{"formula": "rhombohedral Hg2SSe", "sg": "R3m", "xc": "PBE+D3(BJ)", "E_form [eV/atom]": -0.2}
{"formula": "InB2P3", "sg": "R3", "xc": "PET-MAD-S 1.6 (machine-learned potential)", "remark": "without LO-TO splitting", "highest optical phonon frequency at Γ [cm⁻¹]": 753}
{"formula": "GaScO3", "sg": "P3m1", "xc": "GGA-PBEsol", "remark": "without LO-TO splitting", "highest optical phonon frequency at Γ [cm⁻¹]": 550}
{"formula": "monoclinic InAl3P2As2", "sg": "Pm", "case": "under biaxial strain of +0.8% in the (001) plane", "xc": "LDA", "remark": "doubtful", "average electron effective mass [m_e]": 0.33}
{"formula": "wurtzite BeTe", "case": "(0001) plane strained biaxially by +1.5%, remaining dimensions unchanged", "measured": "unstrained BeTe (zinc blende, F-43m): smallest direct gap 4.1 eV (300 K, optical reflection)", "xc": "vdW-DF-cx", "theoretical smallest valence-to-conduction band gap at the same k-point [eV]": 3.229}
{"formula": "monoclinic Na6LiAgS4", "sg": "C2/m", "case": "(010) plane strained biaxially by +2%, remaining dimensions unchanged", "xc": "GGA-PBEsol", "mean nearest-neighbor separation [angstrom]": 2.573, "minimum first-shell distance around Na [angstrom]": 2.769, "distance from Na to its farthest first-shell neighbor [angstrom]": 3.524}
{"formula": "Sr3Ir2O7", "sg": "C2/m", "xc": "GGA-PBEsol", "E_form [eV/atom]": -1.9}
{"formula": "orthorhombic Ti3NbSi2Ge2", "sg": "Pmmm", "case": "at p = 16 GPa", "xc": "r2SCAN+rVV10", "D(E) averaged from about 0.2 eV below to about 0.2 eV above E_F [states/eV per atom]": 0.512}
{"formula": "NiTi2", "sg": "Fm-3m", "measured": "NiTi2 (Fd-3m): volume 15.11 Å³/atom (diffraction)", "xc": "MACE-MPA-0 (machine-learned potential)", "mean atomic volume [Å3/atom]": 16}
{"formula": "Si3P4", "sg": "P63/m", "xc": "GGA-PBE", "theoretical density [g/cm³]": 2.268, "mean nearest-neighbor separation [angstrom]": 2.254, "a-axis lattice constant [angstrom]": 9.784, "cell length c [angstrom]": 3.677, "mean P-site bond distance (CN = 3) [angstrom]": 2.258}
{"formula": "SrMn2As2", "sg": "P-3m1", "measured": "SrMn2As2 (trigonal CaAl2Si2-type, P-3m1): ordered moment 3.6 μB (for Mn, neutron diffraction)", "xc": "rev-vdW-DF2", "remark": "not the ground state", "D(E) averaged from about 0.2 eV below to about 0.2 eV above E_F [states/eV per atom]": 0.740, "near-E_F spin polarization [%]": 1.06, "largest atomic spin magnetic moment [μB]": 2.312}
{"formula": "tetragonal SrCaPCl", "sg": "P4/mmm", "xc": "GGA-PBE", "remark": "doubtful: the gap is so narrow that the bands may be crossed or inverted", "theoretical smallest valence-to-conduction band gap at the same k-point [eV]": 0.092}
{"formula": "hexagonal TaNbN2", "sg": "P-6", "xc": "PW91", "mean atomic volume [Å3/atom]": 12}
{"formula": "monoclinic Nb3VO8", "sg": "C2/m", "xc": "WC", "theoretical VBM–CBM gap [eV]": 0.0}
{"formula": "SrCaZr2O6", "sg": "Cmmm", "case": "on the lattice of BaCaZr2O6", "xc": "GGA-PBEsol", "theoretical VBM–CBM gap [eV]": 3.2}
{"formula": "tetragonal CdPbS2", "sg": "P4/mmm", "case": "at p = 6 GPa", "xc": "LDA", "remark": "without LO-TO splitting", "highest optical phonon frequency at Γ [cm⁻¹]": 255}